3C-aluminum nitride, uniaxial strain ∥ [111]: -0.75% by MEAM (force field) → V/N 10.4 Å³/atom [expt.: unstrained AlN (P63mc): volume = 10.43 Å³/atom (diffraction)]
BeZn3Se2Te2 (space group Pmm2), at 3 GPa by r²SCAN-L → V/N 23.0 Å³/atom
HfNb2Si6 (space group C222) by HSEsol → V/N 14.7 Å³/atom
SnZn₂AuCa (space group #107) by SG4 → V/N 21.0 Å³/atom
Ti3S3Se2Te (space group Cm) by r²SCAN+D3(BJ) → V/N 21.5 Å³/atom
Al₃CoPt₂Ti₃ (space group #189) by optB88-vdW → V/N 15.2 Å³/atom
ordered Mg₀.₇₅Zn₀.₂₅Se (space group #38), -1% (010) biaxial strain by optPBE-vdW → V/N 27.1 Å³/atom
ordered Al₂Se₂.₅S₀.₅ (space group #1) by AM05 → V/N 24.5 Å³/atom
CH4 (space group I-43m), at 2 GPa by HSE06+D3 (remark: doubtful: two programs disagree under rVV10) → V/N 7.3 Å³/atom
Ag₃Cd₂ (space group #71) by hybrid DFT (HSE06) → V/N 18.9 Å³/atom
beta-cristobalite silicon dioxide (space group #122), +3% (100) biaxial strain by PET-MAD-S 1.6+D3(BJ) (machine-learned potential) → V/N 15.6 Å³/atom [expt.: unstrained SiO2 (P3221): volume = 12.56 Å³/atom (diffraction)]
cobalt aluminide (CoAl) (space group #198) by hybrid DFT (HSE06) → V/N 11.7 Å³/atom
ZnPb₃S₃Se (space group #156) by MACE-MPA-0 (machine-learned potential) → V/N 31.7 Å³/atom
SrIrAs (space group P63/mmc) by GAM → V/N 24.2 Å³/atom
Sn₂CuAuNi₄ (space group #38) by SOGGA → V/N 13.5 Å³/atom
InTlNa₂Br₄ (space group #10) by DFT-LDA → V/N 28.4 Å³/atom
ordered Mg₀.₅Cd₀.₂₅Zn₀.₂₅Te (space group #25) by DFT (PBEsol) → V/N 32.1 Å³/atom
4H-zinc sulphide, uniaxial strain ∥ [112̄0]: +1.2% by DFT (r2SCAN) → V/N 19.7 Å³/atom [expt.: unstrained ZnS (4-layer polytype, P63mc): volume = 19.81 Å³/atom (diffraction)]
ordered Ga₀.₆Al₀.₄As (space group #44) by DFT (PBEsol) → V/N 22.7 Å³/atom
gallium sesquisulfide (Ga₂S₃) (space group #60) by SCAN+rVV10 → V/N 17.5 Å³/atom [expt.: Ga2S3 (Cc): volume = 21.34 Å³/atom (294 K, diffraction)]
AlAu₂Ag₂ (space group #12) by HISS → V/N 17.0 Å³/atom
AgAlO2 (space group P63/mmc), +1% uniaxial strain along [0001] by PET-OMAD-S (machine-learned potential) → V/N 11.0 Å³/atom [expt.: unstrained AgAlO2 (P63/mmc): volume = 11.09 Å³/atom (diffraction)]
Zn₃Pd (space group #194) by OFR2 → V/N 13.7 Å³/atom
Be2Si2BiSb3 (space group C2) by hybrid DFT (HSE06) → V/N 24.9 Å³/atom